Calculations on Na2SiSeO6 (R3, rhombohedral) with DFT-r2SCAN yield a lattice parameter a of 4.796 Å, a cell length c of 15.82 Å, a D_calc of 3.935 g/cm3, a mean NN distance of 1.880 Å, a shortest bond length from Si to its first coordination sphere of 1.780 Å and a longest Si–neighbour distance in the first coordination sphere of 1.811 Å.

Calculations on MgSc3Fe2 (P4/mmm, tetragonal) with DFT-r2SCAN (remark: doubtful: the cells may be in different spin or electronic states, so their differences needn't come from the stated change) yield a lattice parameter a of 3.149 Å.

Calculations on alpha-gallium sesquioxide (uniaxial [1-100] strain of +1.5%) with DFT-r2SCAN yield a lattice parameter a of 5.033 Å, a cell length c of 13.40 Å, a D_calc of 6.420 g/cm3, a mean NN distance of 1.922 Å, a shortest bond length from Ga to its first coordination sphere of 1.919 Å and a longest Ga–neighbour distance in the first coordination sphere of 2.099 Å. In the lab, unstrained Ga2O3 (α (corundum type), R-3c) shows a = 4.979, c = 13.429 Å (297 K, X-ray diffraction). In the lab, unstrained Ga2O3 (α (corundum), R-3c) shows a density of 6.4762 g/cm³ (297 K, X-ray density).

Calculations on LiNbO3-type lithium metatantalate (uniaxial [0001] strain of -1.5%) with DFT-r2SCAN yield a lattice parameter a of 5.159 Å, a cell length c of 13.59 Å, a D_calc of 7.500 g/cm3, a mean NN distance of 1.937 Å, a shortest bond length from Ta to its first coordination sphere of 1.912 Å and a longest Ta–neighbour distance in the first coordination sphere of 2.063 Å. Measurements on unstrained LiTaO3 (rhombohedral, R3c) find a = 5.153, c = 13.755 Å. Measurements on unstrained LiTaO3 (trigonal, R3c) find a density of 7.451 g/cm³ (293 K).

Calculations on MgCu2SiSe3Te (Cm) with DFT-r2SCAN yield a lattice parameter a of 8.219 Å, a cell parameter along the b axis of 8.181 Å, a cell length c of 6.846 Å, a D_calc of 4.847 g/cm3, a mean NN distance of 2.399 Å and an angle β between the conventional lattice vectors a and c of 125.9 °.

Calculations on Sc2Ag3 (I4/mmm, tetragonal) (at 5 GPa) with DFT-r2SCAN yield a lattice parameter a of 3.441 Å, a cell length c of 15.42 Å, a D_calc of 7.525 g/cm3, a mean NN distance of 2.863 Å, a shortest bond length from Sc to its first coordination sphere of 2.851 Å and a longest Sc–neighbour distance in the first coordination sphere of 3.441 Å.

With DFT-r2SCAN, we obtain for HfFeNiSi2 (I-4m2, tetragonal) (uniaxial [001] strain of -2.4%) a lattice parameter a of 3.739 Å, a cell length c of 9.397 Å, a D_calc of 8.828 g/cm3, a mean NN distance of 2.356 Å, a shortest bond length from Si to its first coordination sphere of 2.225 Å and a longest Si–neighbour distance in the first coordination sphere of 2.285 Å.

Calculations on NaBaSF (P4/nmm) (+1.2% uniaxial strain along [001]) with DFT-r2SCAN yield a lattice parameter a of 4.302 Å, a cell length c of 9.799 Å, a D_calc of 3.870 g/cm3, a mean NN distance of 2.706 Å, a shortest bond length from Ba to its first coordination sphere of 2.643 Å and a longest Ba–neighbour distance in the first coordination sphere of 2.643 Å.

Calculations on In2Ga2PAs3 (Pmm2, orthorhombic) with DFT-r2SCAN yield a lattice parameter a of 4.107 Å, a cell parameter along the b axis of 4.120 Å, a cell length c of 11.74 Å, a D_calc of 5.220 g/cm3 and a mean NN distance of 2.487 Å.

Calculations on Hf2MoIn (P4/mmm) (at 2 GPa) with DFT-r2SCAN yield a lattice parameter a of 3.436 Å, a cell length c of 6.659 Å, a D_calc of 11.99 g/cm3, a mean NN distance of 2.902 Å, a shortest bond length from Mo to its first coordination sphere of 2.855 Å and a longest Mo–neighbour distance in the first coordination sphere of 2.855 Å.

Calculations on Cd3ZnSe3Te (Pm, monoclinic) ((010) in-plane biaxial strain of -0.8%) with DFT-HSE06 yield a lattice parameter a of 7.035 Å, a cell parameter along the b axis of 4.383 Å, a cell length c of 7.455 Å, a D_calc of 5.542 g/cm3, a mean NN distance of 2.582 Å and a shortest bond length from Cd to its first coordination sphere of 2.651 Å.

Calculations on HfAg2 (P4/nmm, tetragonal) with DFT-r2SCAN yield a lattice parameter a of 3.162 Å, a cell length c of 11.36 Å, a D_calc of 11.53 g/cm3, a mean NN distance of 2.899 Å, a shortest bond length from Ag to its first coordination sphere of 2.851 Å and a longest Ag–neighbour distance in the first coordination sphere of 3.541 Å.

Calculations on Na2LiInBr2Cl4 (P1, triclinic) with DFT-r2SCAN yield a lattice parameter a of 6.714 Å, a cell parameter along the b axis of 6.732 Å, a cell length c of 7.681 Å, a D_calc of 2.937 g/cm3 and a mean NN distance of 2.596 Å.

Calculations on WSnO4 (Pnna) (+1.5% biaxial strain in the (001) plane) with DFT-HSE06 yield a lattice parameter a of 5.734 Å, a cell parameter along the b axis of 11.88 Å, a cell length c of 4.979 Å, a D_calc of 7.177 g/cm3, a mean NN distance of 1.883 Å and a shortest bond length from Sn to its first coordination sphere of 2.190 Å. Measurements on WSnO4 (Pnna) find a = 5.627, b = 11.649, c = 4.997 Å (diffraction, on the paper's own axes).

Calculations on Mg2Cd5Te7 (R3m, rhombohedral) with DFT-HSE06 yield a lattice parameter a of 4.624 Å, a cell length c of 79.14 Å, a D_calc of 5.113 g/cm3 and a mean NN distance of 2.823 Å.

With DFT-r2SCAN, we obtain for PtCoO2 delafossite ((10-10) in-plane biaxial strain of +3%) a lattice parameter a of 2.797 Å, a cell length c of 18.32 Å, a D_calc of 11.19 g/cm3, a mean NN distance of 1.939 Å, a shortest bond length from Co to its first coordination sphere of 1.901 Å and a longest Co–neighbour distance in the first coordination sphere of 1.928 Å. As measured, unstrained PtCoO2 (delafossite, R-3m) has a = 2.82, c = 17.8 Å.

Calculations on Cs2HgClBr3 (Immm, orthorhombic) ((100) in-plane biaxial strain of +0.5%) with DFT-r2SCAN yield a lattice parameter a of 5.501 Å, a cell parameter along the b axis of 5.642 Å, a cell length c of 17.64 Å, a D_calc of 4.497 g/cm3, a mean NN distance of 3.014 Å and a shortest bond length from Cl to its first coordination sphere of 2.751 Å.

Calculations on orthorhombic lanthanum indium oxide (uniaxial [100] strain of -1.5%) with DFT-r2SCAN yield a lattice parameter a of 5.861 Å, a cell parameter along the b axis of 8.294 Å, a cell length c of 5.766 Å, a D_calc of 7.150 g/cm3, a mean NN distance of 2.207 Å and a shortest bond length from O to its first coordination sphere of 2.155 Å. Experimentally, LaInO3 (orthorhombic perovskite, Pnma) has a = 5.722 Å (a, setting, on the paper's own axes).

With DFT-r2SCAN, we obtain for Mg3V2O8 (magnesium orthovanadate) (Cmce, orthorhombic) ((001) in-plane biaxial strain of -1%) a lattice parameter a of 5.971 Å, a cell parameter along the b axis of 11.32 Å, a cell length c of 8.352 Å, a D_calc of 3.562 g/cm3, a mean NN distance of 1.785 Å and a shortest bond length from V to its first coordination sphere of 1.693 Å. As measured, Mg3V2O8 (Cmce) has a = 6.062, b = 11.44, c = 8.315 Å (powder, 298 K, X-ray diffraction, on the paper's own axes). As measured, unstrained Mg3V2O8 (orthorhombic, Cmce) has a density of 3.473 g/cm³ (calculated crystallographic density).

Calculations on V2In (I4/mmm, tetragonal) ((001) in-plane biaxial strain of -1%) with DFT-r2SCAN yield a lattice parameter a of 3.153 Å, a cell length c of 9.471 Å, a D_calc of 7.644 g/cm3, a mean NN distance of 2.612 Å, a shortest bond length from In to its first coordination sphere of 2.884 Å and a longest In–neighbour distance in the first coordination sphere of 3.153 Å.

Calculations on CaMg5Se6 (C2/m, monoclinic) with DFT-r2SCAN yield a lattice parameter a of 6.804 Å, a cell parameter along the b axis of 11.79 Å, a cell length c of 6.800 Å, a D_calc of 4.103 g/cm3, a mean NN distance of 2.712 Å and an angle β between the conventional lattice vectors a and c of 109.5 °.

With DFT-r2SCAN, we obtain for B2AsSb (R3m, rhombohedral) (uniaxial [1-100] strain of +3%) a lattice parameter a of 3.635 Å, a cell length c of 17.40 Å, a D_calc of 5.558 g/cm3, a mean NN distance of 2.128 Å, a shortest bond length from As to its first coordination sphere of 2.062 Å and a longest As–neighbour distance in the first coordination sphere of 2.213 Å.

With r²SCAN+rVV10, we obtain for SnPbGe2Te6 (P312, trigonal) ((0001) in-plane biaxial strain of -1%) a lattice parameter a of 7.159 Å, a cell length c of 7.396 Å, a D_calc of 6.256 g/cm3, a mean NN distance of 2.653 Å, a shortest bond length from Te to its first coordination sphere of 2.576 Å and a longest Te–neighbour distance in the first coordination sphere of 2.576 Å.

Calculations on wurtzite boron nitride with DFT-HSE06 yield a lattice parameter a of 2.535 Å, a cell length c of 4.191 Å, a D_calc of 3.534 g/cm3, a mean NN distance of 1.555 Å, a shortest bond length from N to its first coordination sphere of 1.555 Å and a longest N–neighbour distance in the first coordination sphere of 1.570 Å. Measurements on BN (P63mc) find a = 2.55, c = 4.213 Å (w-BN, 298 K, X-ray structural analysis) and a density of 3.48 g/cm³ (wurtzite, 300 K).

With DFT-r2SCAN, we obtain for In4GaAlN6 (P3m1, trigonal) a lattice parameter a of 3.406 Å, a cell length c of 16.72 Å, a D_calc of 6.327 g/cm3 and a mean NN distance of 2.032 Å.

With DFT-PBEsol, we obtain for LiF (Fm-3m) a lattice parameter a of 4.003 Å, a D_calc of 2.686 g/cm3, a mean NN distance of 2.002 Å and a mean nearest-neighbour (NN) distance of fluorine for a coordination number of 6 of 2.002 Å. In the lab, it shows a = 4.02 Å and a density of 2.64 g/cm³ (cubic, 298 K).

Calculations on orthorhombic AgCNS (Pnnm) (-2% biaxial strain in the (001) plane) with DFT-r2SCAN yield a lattice parameter a of 6.805 Å, a cell parameter along the b axis of 11.03 Å, a cell length c of 4.281 Å, a D_calc of 3.430 g/cm3, a mean NN distance of 1.544 Å and a shortest bond length from Ag to its first coordination sphere of 2.192 Å. Experiment gives AgCNS (Pnnm) a = 7.043, b = 11.219, c = 4.083 Å (diffraction, on the paper's own axes). Experiment gives unstrained AgCNS (C2/c) a density of 3.746 g/cm³.

Calculations on Cd2OS (P3m1) (at 2 GPa) with DFT-r2SCAN yield a lattice parameter a of 3.822 Å, a cell length c of 6.316 Å, a D_calc of 5.671 g/cm3, a mean NN distance of 2.268 Å, a shortest bond length from O to its first coordination sphere of 2.170 Å and a longest O–neighbour distance in the first coordination sphere of 2.273 Å.

Calculations on TaNbAsP (Imm2, orthorhombic) with DFT-r2SCAN yield a lattice parameter a of 3.367 Å, a cell parameter along the b axis of 3.412 Å, a cell length c of 11.58 Å, a D_calc of 9.477 g/cm3, a mean NN distance of 2.558 Å and a mean nearest-neighbour (NN) distance of phosphorus for a coordination number of 6 of 2.552 Å.

Calculations on Na2BeGeSe3S (P1, triclinic) ((001) in-plane biaxial strain of +1.5%) with DFT-r2SCAN (remark: doubtful: two programs disagree under PBEsol) yield a lattice parameter a of 6.412 Å, a cell parameter along the b axis of 6.397 Å, a cell length c of 6.445 Å and a longest Na–neighbour distance in the first coordination sphere of 3.008 Å.

With DFT-r2SCAN, we obtain for CdHg5Se2Te4 (Cm, monoclinic) (at 2 GPa) a lattice parameter a of 14.89 Å, a cell parameter along the b axis of 4.502 Å, a cell length c of 12.65 Å, a D_calc of 7.715 g/cm3, a mean NN distance of 2.707 Å and a shortest bond length from Se to its first coordination sphere of 2.631 Å.

With DFT-r2SCAN, we obtain for Nb3Mo4 (R3m) a lattice parameter a of 4.530 Å, a cell length c of 19.53 Å, a D_calc of 9.511 g/cm3 and a mean NN distance of 2.743 Å.